| Crystal | Symmetry | System | Functional | Remark | Result | measured |
|---|---|---|---|---|---|---|
| MgLi2TiSe4 | #82 | - | DFT-r2SCAN | - | calculated energy gap 2.20 eV | - |
| LaCdZnAl2 | I-4m2 | - | SOGGA | - | average volume per atom 20.8 Å3/atom | - |
| Mo4ZnC2P | #187 | - | DFT-r2SCAN | - | DOS within ~0.2 eV of E_F 0.446 states/eV per atom | - |
| LaTiPt2Zn | #119 | +2.25% (100) biaxial strain | DFT-r2SCAN | - | lowest zone-center optical phonon frequency (negative if imaginary) 72.76 cm⁻¹ | - |
| Hf4RhIn | #123 | -1.2% (001) biaxial strain | DFT-r2SCAN | - | strain perpendicular to the (001) plane 1.897 % | - |
| LaIrAl | #189 | - | DFT-HSE06 | - | calculated energy gap 0.00 eV | - |
| YAgS2 | #19 | - | DFT-PBEsol | - | lowest zone-center optical phonon frequency (negative if imaginary) 35.84 cm⁻¹; mean electronic dielectric constant ε_∞ 8.089; mean long-wavelength refractive index 2.844 | - |
| Co2P2SeS | #4 | - | LDA+U | - | mean electronic dielectric constant ε_∞ 19.06; mean long-wavelength refractive index 4.366 | - |
| Hf3MoSi2 | Cmmm | - | DFT-HSE06 | without LO-TO splitting | highest optical phonon frequency at Γ 339 cm⁻¹ | - |
| TiMo2Ru | #71 | - | HSE12s | - | average volume per atom 14.8 Å3/atom | - |
| MgPbSSe | #160 | - | DFT-PBEsol | - | formation energy from the elements -0.91 eV/atom | - |
| TaNO | I41md | -3% biaxial strain in the (001) plane | optB88-vdW | - | average volume per atom 13.1 Å3/atom | unstrained TaNO (P21/c): volume = 10.76 Å³/atom (diffraction) |
| TeO2 | #5 | - | DFT-PBEsol | doubtful: it relaxed to a cell whose proportions differ from the given one's by over 8% | average volume per atom 15.1 Å3/atom | TeO2 (P41212): volume = 14.66 Å³/atom (diffraction) |
| La2CuAu | #38 | keeping the La2PtAu lattice | DFT-r2SCAN | - | mean free path of electrons at 300 K 5.230 nm | - |
| ordered Hf0.2Ti0.8S2 | #12 | - | r2SCAN+rVV10 | without LO-TO splitting | highest optical phonon frequency at Γ 375 cm⁻¹ | - |
| Mg4ZnHgO6 | #12 | - | PBEsol+D3(BJ) | - | formation energy from the elements -2.16 eV/atom | - |